When the TcV(110) surface (#221) (8.5 Å thick film) is calculated with DFT-PBEsol, the surface energy σ is 3.30 J m⁻². We ran DFT (r2SCAN) on a Bi substitutional on Sn in SnCdPSb (#24) (sublattice concentration 1/8) and found that its a-axis lattice constant is 6.198 Å, its unit cell dimension b is 6.307 Å, its c is 12.41 Å, its average nearest-neighbor distance at the 4-coordinate dopant site is 2.840 Å and its change in cell volume per atom is 1.268 %. We ran DFT (r2SCAN) on a Pd substitutional on Pt in In5PtZr (#123) (sublattice concentration 1/4) and found that its density of electronic states g(E) within roughly 0.4 eV on either side of the Fermi level is 0.430 states/eV per atom. When OsMnV2 (#123) is calculated with DFT-PBEsol, the density of electronic states g(E) within roughly 0.4 eV on either side of the Fermi level is 0.982 states/eV per atom. When a neutral vacancy on the F sublattice (site 1 of 2) in lithium hexafluorostannate (#136) (36 atoms per supercell, pure elements as reference) is calculated with BLYP (remark: doubtful: it includes the strain energy of another functional's geometry), the E_form is 4.18 eV. When the barium zinc oxysulfide(100) surface (#29) (9.4 Å thick film) is calculated with DFT (r2SCAN), the surface energy σ is 0.43 J m⁻². When BaAu2Al3 (C2/m) is calculated with DFT (r2SCAN), the heat of formation is -0.56 eV per atom. When YCaPS (#160) is calculated with HISS (remark: doubtful), the average electron effective mass is 0.32 mₑ. We ran DFT (LDA) on a slab model of the (001) surface of Sc3GeS2 (~11 Å thick ({110} of the parent cubic lattice), outermost Sc replaced by Ga) and found that its density of electronic states g(E) within roughly 0.2 eV on either side of the Fermi level is 0.359 states/eV per atom. We ran DFT-PBEsol on the AlGa2Ni4Y(10-10) surface (#166) (4.6 Å thick film) and found that its surface energy σ is 1.64 J m⁻². We ran DFT-PBEsol on the Mo3W4Ta4(110) surface (#12) (8.9 Å thick film) and found that its density of electronic states g(E) within roughly 0.2 eV on either side of the Fermi level is 0.781 states/eV per atom. We ran DFT-PBEsol on Pt on a lattice site in hcp iron (#194) (sublattice concentration 1/36) (remark: doubtful: it relaxed to a cell whose proportions differ from the given one's by over 8%) and found that its density of electronic states g(E) within roughly 0.4 eV on either side of the Fermi level is 1.222 states/eV per atom, its spin polarization ratio near the Fermi energy is 0.82 %, its total spin moment m_s of the cell is 1.487 μ_B and its highest spin magnetic moment among all atomic sites is 1.004 μ_B. When the MoWGe2Si2(010) surface (#38) (9.2 Å thick film) is calculated with N12 (remark: doubtful), the density of electronic states g(E) within roughly 0.2 eV on either side of the Fermi level is 0.498 states/eV per atom. We ran optB88-vdW on Al7Zn2Sr3 (#12) and found that its density of electronic states g(E) within roughly 0.4 eV on either side of the Fermi level is 0.362 states/eV per atom. When K2LiAlH6 (Fm-3m) is calculated with hybrid DFT (HSE06), the Voigt–Reuss–Hill shear modulus is 25.42 GPa, the Young's modulus (Voigt–Reuss–Hill average) is 60.12 GPa, the C11 is 50.75 GPa, the C12 is 21.98 GPa, the C44 is 37.21 GPa and the Voigt-Reuss-Hill Poisson ratio ν_VRH is 0.183. We ran mBEEF on the ZnAuMg6(100) surface (#139) (11.4 Å thick film) (remark: doubtful: it includes the strain energy of another functional's geometry) and found that its surface energy σ is 0.81 J m⁻². We ran r2SCAN-L on Y substituting for La in LaAg2Al3 (P6/mmm) (1 in 9) and found that its density of electronic states g(E) within roughly 0.4 eV on either side of the Fermi level is 0.296 states/eV per atom. We ran r2SCAN+rVV10 on a neutral vacancy on the Ru sublattice in NiRuScSi2 (#119) (supercell of 25 atoms) and found that its density of electronic states g(E) within roughly 0.4 eV on either side of the Fermi level is 0.439 states/eV per atom. When a Co substitutional on Ir (site 2 of 3) in Ir5La2B4 (#69) (sublattice concentration 1/15) is calculated with DFT (r2SCAN), the a-axis lattice constant is 5.530 Å, the unit cell dimension b is 10.09 Å, the c is 11.32 Å, the average nearest-neighbor distance at the 4-coordinate dopant site is 2.132 Å and the change in cell volume per atom is -0.832 %. When a neutral Zr-on-Ti antisite (site 3 of 3) in NbTi3Zr2N6 (#6) (24 atoms per supercell, pure elements as reference) is calculated with WC (remark: doubtful: it includes the strain energy of another functional's geometry), the E_form is 0.14 eV. As measured, CrLaS3 (Pnma) has a = 7.87, b = 3.85, c = 13.34 Å (on the paper's own axes). When CrLaS3 (#62) is calculated with DFT (r2SCAN), the a-axis lattice constant is 7.904 Å, the unit cell dimension b is 3.823 Å and the c is 13.19 Å. We ran optB88-vdW on the (11-20) surface of CsYCdBr6 (P312) (3.6 Å film) (remark: doubtful: it includes the strain energy of another functional's geometry) and found that its surface energy σ is 0.22 J m⁻². When the SnIn2Au6(100) surface (#12) (6.5 Å thick film) is calculated with DFT-PBEsol, the vacuum work function is 4.37 eV. When the CuNbSe2(11-20) surface (#186) (7.0 Å thick film) is calculated with DFT-PBEsol, the vacuum work function is 4.49 eV.